Simulation summary

infinite-layer LaNiO2 by r²SCAN → calculated electronic band gap 0.00 eV
PrBiO3 in Pnma, #62 by HSE06 (remark: 4f levels left out) → calculated electronic band gap 2.26 eV
LiBeSi in P4/nmm, #129 by r²SCAN → calculated electronic band gap 0.00 eV
CaTe2Br in P-3m1, #164 by r2SCAN+rVV10 → calculated electronic band gap 0.61 eV
YbPd in P2_13, #198 by r2SCAN+rVV10 → calculated electronic band gap 0.00 eV [expt.: YbPd (CsCl-type, Pm-3m): band gap 0 eV (a metal, no gap)]
Y2BeN2S in R-3m, #166 by GW (G0W0@r2SCAN) → calculated electronic band gap 4.02 eV
Na3ScAg2 in P4/mmm, #123 by PBE → calculated electronic band gap 0.00 eV
HfIrSi in P-62m, #189 by PBEsol → calculated electronic band gap 0.00 eV [expt.: HfIrSi (C37 (Co2Si type), Pnma): band gap 0 eV (a metal, no gap)]
rutile PtO2, start: HSE06 by GW (G0W0@HSE06) → calculated electronic band gap 0.96 eV [expt.: PtO2 (P-3m1): band gap 1.3 eV (film, optical)]
LiTi2N3 in P-3m1 by r2SCAN+D4 → calculated electronic band gap 1.36 eV
Ca2PtTe2Cl4 in P-3m1, #164 by HSE06 → calculated electronic band gap 1.29 eV
Cs3Sn2Br9 in P-3m1 by HSE06 → calculated electronic band gap 1.07 eV